Calculated properties

[HSE06] Pb1 S1 Se1 Sn1 (P2/m, #10), -1.5% uniaxial strain along [100], other dimensions held: theoretical band gap = 0.00 eV
[SOGGA] Y3CuZn2 (P-3m1): formation energy = -0.28 eV/atom
[PBEsol] MgLa2Y (P4mm), -1.6% biaxial strain in the (001) plane: density of states within about 0.2 eV of the Fermi level = 1.260 states/eV per atom, mean Fermi velocity = 2.816 10⁵ m/s, energy relative to the unstrained cell = 1.196 meV/atom, mean in-plane stress, positive in tension = -0.453 GPa
[optB88-vdW] silver aluminum diselenide (R-3m, #166): volume = 23.6 Å³/atom; vs experiment: AgAlSe2 (I-42d): volume 23.83 Å³/atom (diffraction)
[PET-MAD-S 1.6 (machine-learned potential)] ordered RuRh2In2.5Ga0.5 (I4mm, #107), +3% uniaxial strain along [110]: volume = 16.1 Å³/atom
[HSE06] Hf1 O8 Si2 Sn1 (Cmm2, #35): transverse speed of sound in a polycrystal = 4.622 km/s, elastic Debye temperature = 711.8 K
[MS-PBEl] Ag1 Al1 Mn1 Te3 (P1, #1): net magnetic moment = 0.00 μB/atom
[r2SCAN] Cu1 Mo1 Ti1 Zr1 (F-43m, #216): electron-phonon coupling constant λ = 0.389, electrons' mean free path at 300 K = 4.951 nm